Calculated properties

[N12] (010) orthorhombic Cs2Sb surface (Pnma), film thickness 9.5 Å: vacuum work function = 1.2 eV
[HSE06 hybrid DFT] Hf4ZrS4Se6, antimony-for-selenium substitution (site 4 of 6) in a sheet, with 8.33% antimony (remark: doubtful): M_tot per cell = 0.000 μB, maximum site-projected spin moment = 0.000 μB
[SCAN] orthorhombic CsMg3CdAs3 (Pmm2), neutral arsenic on the magnesium site (site 1 of 3), 32-site supercell, all Δμ = 0 relative to the elemental phases (remark: doubtful: it includes the strain energy of another functional's geometry): E_form = 2.4 eV
[r2SCAN meta-GGA] Rb4AuBr2Cl (P2/m): a = 8.395 Å, unit-cell parameter b = 4.839 Å, cell parameter along the c axis = 8.419 Å, density = 3.778 g/cm3, average nearest-neighbor distance ⟨d_NN⟩ = 3.401 Å, β (conventional cell) = 109.4 deg
[vdW-DF3-opt2] (11-20) rhombohedral BaSrZnAl surface (R3m), film thickness 8.9 Å (remark: doubtful: it includes the strain energy of another functional's geometry): surface formation energy = 0.6 J m⁻²
[PET-OMat-S (machine-learned potential)] orthorhombic mercury monoxide, bismuth-for-mercury substitution, 1 of 16 replaced (remark: doubtful: it includes the strain energy of another functional's geometry): substitutional energy = -1.2 eV
[HSE06 hybrid DFT] pyrite-type PdN2 (Pa-3): calculated width of the largest electronic gap close to E_F = 0.916 eV, calculated highest occupied to lowest unoccupied eigenvalue gap = 0.916 eV
[r2SCAN meta-GGA] ZrInTe (I4/mmm), (100) surface, 8.0 Å film: average nearest-neighbor distance ⟨d_NN⟩ = 2.965 Å, film thickness measured between the outermost atomic centers = 8.400 Å, minimum distance between any two atoms = 2.875 Å
[PBEsol+D3(BJ)] (010) monoclinic BeZn3SeTe3 surface (Cm), film thickness 6.2 Å: electron affinity = 3.4 eV
[TASK] (100) monoclinic LaBS3 surface (P21/m), film thickness 15.1 Å: calculated band gap = 2.5 eV [observed: bulk LaBS3 (Pna21): band gap 2.9 eV (powder, diffuse reflectance)]
[rev-vdW-DF2] LaPdZn (Pnma): average DOS within approximately ±0.4 eV of the Fermi level = 0.647 states/eV per atom
[DFT (PBEsol)] (100) tetragonal Pd4Au3Sn surface (I4/mmm), film thickness 10.4 Å: surface formation energy = 1.4 J m⁻²
[r2SCAN meta-GGA] Au4Si (I-42m), (110) surface, 15.9 Å film: average nearest-neighbor distance ⟨d_NN⟩ = 2.462 Å, film thickness measured between the outermost atomic centers = 14.92 Å, minimum distance between any two atoms = 2.402 Å
[DFT (PBEsol)] HfMoCN (P31m): average DOS within approximately ±0.4 eV of the Fermi level = 0.437 states/eV per atom, arithmetic mean of the Voigt and Reuss shear moduli = 117.0 GPa, Young's modulus (Voigt–Reuss–Hill average) = 305.7 GPa, elastic modulus C11 = 387.9 GPa, elastic modulus C12 = 219.5 GPa, elastic modulus C13 = 155.7 GPa
[r2SCAN+rVV10] (100) monoclinic Co3PtPd2 surface (C2/m), film thickness 16.4 Å: vacuum work function = 4.7 eV
[r2SCAN+rVV10] tetragonal Pd5AgZn4 (P4/mmm): formation energy = -0.5 eV per atom
[HISS+SOC] (110) monoclinic distrontium divanadate surface (C2/m), film thickness 11.8 Å: electron affinity = 1.9 eV
[r2SCAN-L] tetragonal SrCaIr2Si2 (P4mm), neutral iridium on the silicon site (site 2 of 2), 24 atoms/cell: average DOS within approximately ±0.4 eV of the Fermi level = 0.506 states/eV per atom
[MS-B86bl] (0001) rhombohedral Mg3Ga surface (R-3m), film thickness 9.9 Å (remark: doubtful: the k-mesh, or the interpolation on it, may be too coarse): vacuum work function = 3.6 eV
[HSE06 hybrid DFT] L12 Ni3Sn, beryllium-for-nickel substitution, 1 of 24 replaced: average DOS within approximately ±0.4 eV of the Fermi level = 0.270 states/eV per atom
[r2SCAN meta-GGA] (010) monoclinic HgZn2Te3 surface (Cc), film thickness 13.2 Å: electron affinity = 3.8 eV
[DFT (PBEsol)] (10-10) hexagonal Ca2Pd6Sb3 surface (P-62m), film thickness 13.2 Å: vacuum work function = 3.9 eV
[r2SCAN meta-GGA] tetragonal TiTa3Co8 (P-4m2), tungsten-for-tantalum substitution (next to 12 Co and 4 Ta), 1 of 6 replaced: substitutional energy = 0.5 eV
[r2SCAN meta-GGA] tetragonal TaNb2Si2 (P4/mbm): mean atomic volume = 16 Å³ per atom